Computed values

Compound & Symmetry & measured & Theory & Average volume per atom [A^3/atom] \\
\hline
lead tetraborate (PbB4O7) & Pmn2_1 & volume 8.58 Å³/atom (293 K, diffraction) & rev-vdW-DF2 & 9 \\